Computed values

* orthorhombic NbPdSi [Pnma], uniaxially strained by -1% along [100]: r2SCAN meta-GGA length of lattice vector a 6.400 Å, cell parameter along the b axis 3.772 Å, c-axis length 7.460 Å, density 8.387 g/cm³, ⟨dNN⟩ 2.507 Å, d_min(Si–first shell) 2.419 Å [experimental value: NbPdSi (Pnma): a = 6.43, b = 3.767, c = 7.444 Å (Guinier powder X-ray diffraction, on the paper's own axes)]